S5Se3Sn4 (P3m1, #156); LDA; cell volume per atom 23 A^3/atom
Nb5P6 (P63/mcm, #193), +1.5% equibiaxial strain in (0001); rVV10; cell volume per atom 18 A^3/atom
Ga3AlN4 (Cm); MACE-MPA-0 (machine-learned potential); cell volume per atom 11 A^3/atom
Al5In3N8 (Pm, #6); PBEsol; cell volume per atom 12 A^3/atom
Co9Pd5 (P3m1, #156); PBE; cell volume per atom 13 A^3/atom
AlAs3Ga2 (P3m1, #156), ε_[11-20] = +1%, uniaxial; GFN1-xTB (tight binding); cell volume per atom 23 A^3/atom
HfGeZr2S8 (C222); PBEsol; cell volume per atom 23 A^3/atom
PdPtGeSi (Pm), -1.2% uniaxial strain along [001]; MACE-MPA-0 (machine-learned potential); cell volume per atom 16 A^3/atom
monoclinic NiP2, -1.6% equibiaxial strain in (100); PBEsol; cell volume per atom 14 A^3/atom [experiment: unstrained NiP2 (C2/c): volume = 14.59 Å³/atom (diffraction)]
Cl6CuK2Pb (Fm-3m, #225); revPBE; cell volume per atom 30 A^3/atom
trigonal Te, -1.5% equibiaxial strain in (0001); PBE+D3(BJ); cell volume per atom 31 A^3/atom [experiment: unstrained Te (P3121): volume = 33.94 Å³/atom (diffraction)]
GeSn3 (P-4m2, #115); PET-OMAD-S (machine-learned potential); cell volume per atom 32 A^3/atom
Se5Te (C2, #5), +3% equibiaxial strain in (010); SevenNet-l3i5+D3(BJ) (machine-learned potential); cell volume per atom 27 A^3/atom
rocksalt BrK; PBE+D3(BJ); cell volume per atom 35 A^3/atom [experiment: volume = 35.69 Å³/atom (diffraction)]
FeCo3PtNi3 (P4mm); EAM (force field); cell volume per atom 11 A^3/atom
Bi3CuHfTi (Pmm2, #25); PET-OMAD-S (machine-learned potential); cell volume per atom 22 A^3/atom
LiO6ReSr2 (P4/mmm, #123), P4/mmm atomic arrangement with 67% mixed pairs; PET-OMAD-S (machine-learned potential); cell volume per atom 12 A^3/atom
AlN3Ti4 (P63/mmc, #194); GFN1-xTB (tight binding); cell volume per atom 10 A^3/atom [experiment: volume = 11.33 Å³/atom (diffraction)]
O5TiW (I4mm, #107), pressurized to 8 GPa; LDA; cell volume per atom 16 A^3/atom
O6Si2Zr (C222, #21), ε_[010] = -3%, uniaxial; PBEsol; cell volume per atom 17 A^3/atom
CrHfN3Zr (Imm2, #44); MACE-MPA-0 (machine-learned potential); cell volume per atom 11 A^3/atom
kyanite (Al2SiO5) (P-1); PBEsol; cell volume per atom 9 A^3/atom [experiment: volume = 9.17 Å³/atom (diffraction)]
CaCu2S4Sr (P4/mmm, #123); SevenNet-l3i5 (machine-learned potential); cell volume per atom 20 A^3/atom
As3Ca5H (P63/mcm, #193), +1% equibiaxial strain in (0001); PBE; cell volume per atom 23 A^3/atom
Cd2S2SeZn (Imm2, #44); PET-OMAD-S (machine-learned potential); cell volume per atom 24 A^3/atom
O3SrZr (Pnma, #62); SevenNet-l3i5 (machine-learned potential); cell volume per atom 14 A^3/atom [experiment: volume = 13.79 Å³/atom (diffraction)]
Co4Fe3Pd4Pt (Pmm2, #25); LDA; cell volume per atom 12 A^3/atom
B2S2Te (I41md, #109), pressurized to 3 GPa; PBEsol; cell volume per atom 16 A^3/atom
BTiN2Cl (I-4m2); vdW-DF-cx; cell volume per atom 12 A^3/atom
SnHgSeTe (Pmm2); PBE+D3(BJ); cell volume per atom 28 A^3/atom
Al2InN3 (Cmc21, #36), +2% equibiaxial strain in (001); PBE; cell volume per atom 12 A^3/atom
AgMo (Cmme, #67); PBE; cell volume per atom 17 A^3/atom